Calculated properties

According to PBE0, Cu2O (Pn-3m) (+3% biaxial strain in the (110) plane, other dimensions held) has a theoretical VBM–CBM gap of 2.6 eV. In experiments on unstrained Cu2O (cuprite, Pn-3m), the band gap is 2.17 eV.